First-principles data

Within MACE-MPA-0 (a learned potential that was trained on PBE), at its own relaxed structure and not DFT's, PrH2 (Fm-3m) is found to have a ΔEf of -0.61 eV per atom. Experiment gives it a formation enthalpy of -200 kJ/mol (single crystal, 298 K). Within GGA-PBE, AlB2-type ScB2 is found to have a ΔEf of -0.84 eV per atom. Experimentally, it has a formation enthalpy of -307 kJ/mol, or -1.061 eV/atom (AlB2 type, solution calorimetry). Within HSEsol, elpasolite Cs2NaBiCl6 is found to have a ΔEf of -1.73 eV per atom. Within optB88-vdW, KB3O5 (P2_1/c) is found to have a ΔEf of -2.60 eV per atom. Measurements on K2B6O10 (phase not stated) find a formation enthalpy of -1107.4 kcal/mol (polycrystal, 298 K, solution calorimetry). alpha-Na2B4O7 was studied in HSE06 hybrid DFT, where its ΔEf equals -2.46 eV per atom. In experiments on it, the formation enthalpy is -3291 kJ/mol (triclinic, 298 K). BaCuTeF (P4/nmm) was studied in BLYP, where its ΔEf equals -2.00 eV per atom. rutile MgF2 was studied in rVV10, where its ΔEf equals -3.72 eV per atom. In the lab, MgF2 (P42/mnm) shows a formation enthalpy of -1102 kJ/mol (sellaite, 298.15 K). Within revPBE, K3SbS4 (Cmc2_1) is found to have a ΔEf of -0.87 eV per atom. Within MACE-MPA-0 (a learned potential that was trained on PBE), at its own relaxed structure and not DFT's, Re2O7 (P212121) is found to have a ΔEf of -1.41 eV per atom. In the lab, it shows a formation enthalpy of -1.428 eV per atom. Ta2NiS5 (Cmcm) was studied in r²SCAN-L, where its ΔEf equals -1.03 eV per atom. Within B3LYP, montebrasite (LiAl(PO4)(OH)) is found to have a ΔEf of -2.56 eV per atom. Within r²SCAN+rVV10, ZrO2 (P42/nmc) is found to have a ΔEf of -3.78 eV per atom. Experimentally, ZrO2 (baddeleyite, P21/c) has a formation enthalpy of -1097.5 kJ/mol (298 K). Within r²SCAN+rVV10, half-Heusler HfNiSn (F-43m) is found to have a ΔEf of -0.70 eV per atom. Re2Al (I4/mmm) was studied in r²SCANh, where its ΔEf equals -0.35 eV per atom. YAg (Pm-3m) was studied in PBE0, where its ΔEf equals -0.31 eV per atom. When it is measured, the formation enthalpy is -53.6 kJ/mol, or -0.278 eV/atom. CdI2-type VCl2 (P-3m1) was studied in r2SCAN meta-GGA, where its ΔEf equals -1.71 eV per atom. In the lab, it shows a formation enthalpy of -452 kJ/mol (298 K).